DFT results

Task: estimate the r2SCAN+D3(BJ) result for beta-silicon tetrabromide (+0.75% uniaxial strain along [001]).
Answer: a-axis length 10.06 Å, b 6.662 Å, lattice parameter c 10.24 Å, crystal density 3.444 g/cm^3, mean nearest-neighbor separation 2.194 Å and shortest center-to-vertex distance in the Si coordination polyhedron 2.193 Å
When SiBr4 (P21/c) is measured, a = 10.285, b = 6.763, c = 10.377 Å (single crystal, 271 K, single-crystal X-ray diffraction, on the paper's own axes). When unstrained SiBr4 (phase not stated) is measured, the density is 3.292 g/cm³ (194 K, solid).

Q: What does HSE06@PBE give for AlB2N3 [Amm2] (at 2 GPa)?
A: The computed E_g (direct) is 4.663 eV.

Task: estimate the WC result for Ta3VO10 [Pm].
Answer: computed bandgap 1.0 eV

Task: estimate the DFT-HSE06 result for Sc8AlInN10 [P2/m] (+4.5% biaxial strain in the (001) plane) (remark: doubtful: the step to a band edge, which was taken from another method's bands, may not hold here).
Answer: computed E_g (direct) 1.276 eV

Task: estimate the DFT-PBEsol result for Sc3Fe2AlO9 [Cmmm].
Answer: density of states N(E) averaged over approximately E_F ± 0.4 eV 0.393 states/eV per atom, spin polarisation near the Fermi level -61.76 % and max. atomic spin moment m_s 1.072 Bohr magnetons

Q: What does HSE06@PBE give for K2HgO2 [I4/mmm]?
A: The computed E_g (direct) is 3.792 eV.

Q: What does MACE-MPA-0+D3(BJ) (machine-learned potential) give for NaLiTaNbS6 [R3]?
A: The ΔE_f is -1.0 eV atom⁻¹.

Q: What does DFT-PBE give for TiCu2Al [P4/mmm]?
A: The density of states N(E) averaged over approximately E_F ± 0.2 eV is 0.891 states/eV per atom, the mean magnitude of the group velocity on the Fermi surface is 3.268 10⁵ m/s, the VRH shear modulus G is 49.11 GPa, the Hill-averaged Young's modulus is 130.2 GPa, the elastic stiffness constant C11 is 194.4 GPa and the elastic stiffness constant C12 is 68.46 GPa.